DFT results

Formula, Symmetry, Case, Functional, Remark, Result, expt.
sodium lutetium sulfide, R3̄m, -, GGA-PBE, -, "calculated direct gap E_g,dir 3.251 eV", -
SnSi₂, P3̄m1, -, HSE, -, calculated band gap 0.55 eV, -
PbBi, R3̄m, -, GGA-PBE, -, E_form 0.06 eV atom⁻¹, -
Au₃Ge, Fm3̄m, -, r²SCAN, -, lattice parameter a 6.587 Å; calculated density 15.42 g/cm^3; average nearest-neighbor distance ⟨d_NN⟩ 2.852 Å; min. Ge–1NN distance 2.852 Å; first-shell Ge bond distance (max.) 2.852 Å, -
Sc₂CaSnO₆, R3, -, MACE-MPA-0 (machine-learned potential), -, E_form -3.01 eV atom⁻¹, -
MgAuF₃, Pm3̄m, -, WC, -, lowest optical phonon frequency at Γ (imaginary shown as negative) 89.72 cm^-1, -
Pb₄S₂SeTe, C2/m, -, MACE-MPA-0 (machine-learned potential), -, mean atomic volume 30.0 Å3/atom, -
RuNi, Pm3̄m, -, GGA-PBE, -, density of states within about 0.2 eV of the Fermi energy 1.191 states/eV per atom; average Fermi velocity 4.078 10⁵ m/s, -
Mn₂PI, P6̄m2, -, GGA-PBE, not the ground state, mean atomic volume 20.0 Å3/atom, -
ZrSi₃O₈, Cm, -, GGA-PBE, -, E_form -2.61 eV atom⁻¹, -
KBBF (KBe₂BO₃F₂), R32, ε_biax = -1.5% in the (0001) plane, GGA-PBE, doubtful, hole eff. mass (directional harmonic avg.) 2.163 m₀, -
cubic germanium telluride, Fm3̄m, -, GGA-PBE, -, compression modulus 50 GPa, GeTe (R3m): bulk modulus = 35 GPa (synchrotron powder XRD in a diamond anvil cell)
tungsten, -, "+1.5% biaxial strain parallel to (110), zero out-of-plane strain", GFN1-xTB (tight binding), -, energy relative to the unstrained structure 15.30 meV atom⁻¹; average of the two in-plane principal stresses (tension taken as positive) 8.849 GPa, -
Mo₂SSe₃, P3̄m1, "P3̄m1 chemical order, 20% hetero-pairs", PBE+D3(BJ), -, energy relative to the P3m1 ordering 1.080 meV atom⁻¹, -
MgSnS₂, -, "ultrathin sheet, uniaxial strain of +4% parallel to the shortest primitive vector, no Poisson relaxation", LDA, -, "hole eff. mass (directional harmonic avg.) 1.091 m₀; energy relative to the unstrained structure 9.306 meV atom⁻¹; in-plane uniaxial stress (+ tensile, − compressive) 2.143 N/m", -
SrRuO3, I4/mcm, -, GGA-PBE, -, total magnetic moment per atom 0.38 μ_B/atom, "SrRuO3 (orthorhombic perovskite, Pnma): saturation moment per atom = 0.32 μB (single crystal, magnetization)"
WVN₂, P4/mmm, -, GGA-PBEsol, doubtful, calculated density 11.72 g/cm^3; average nearest-neighbor distance ⟨d_NN⟩ 2.090 Å; lattice parameter a 2.985 Å; c lattice constant 4.181 Å; avg. NN distance at the W site (6 neighbors) 2.104 Å, -
HfZrS₄, -, "ultrathin sheet, uniaxial strain ε_xx = +1.6%, x ∥ shortest lattice vector", MACE-MPA-0 (machine-learned potential), -, lowest optical phonon frequency at Γ (imaginary shown as negative) 49.44 cm^-1, -
Zr2Cd, I4/mmm, -, GGA-PBE, -, calculated density 7.281 g/cm^3; average nearest-neighbor distance ⟨d_NN⟩ 3.092 Å; lattice parameter a 3.092 Å; c lattice constant 14.07 Å; avg. NN distance at the Zr site (12 neighbors) 3.159 Å, -
Au3Cu3Sn2, Amm2, +4.5% uniaxial strain along [100], r2SCAN+D3(BJ), -, density of states within about 0.2 eV of the Fermi energy 0.262 states/eV per atom; σ_uniaxial (tensile > 0) 1.664 GPa, -
TiTaVSi₆, P2, ε_biax = +1% in the (100) plane, r²SCAN, -, calculated band gap 0.00 eV, -
Ag, Fm-3m, -, EAM (force field), -, mean atomic volume 17.1 Å3/atom, volume = 16.87 Å³/atom (diffraction)
Cd₃F₂Br₂Cl₂, Fmmm, -1% [001] uniaxial strain, HSE06@PBE, -, "calculated direct gap E_g,dir 3.336 eV", -
indium nitride, -, ε_biax = -0.75% in the (101̄0) plane, GGA-PBE, -, c lattice constant 5.734 Å; calculated density 6.756 g/cm^3; average nearest-neighbor distance ⟨d_NN⟩ 2.173 Å; min. N–1NN distance 2.173 Å; first-shell N bond distance (max.) 2.180 Å; ε_zz (z normal to the (101̄0) plane) 0.654 %, "unstrained InN (P63mc): a = 3.533, c = 5.693 Å (300 K), density = 6.88 g/cm³"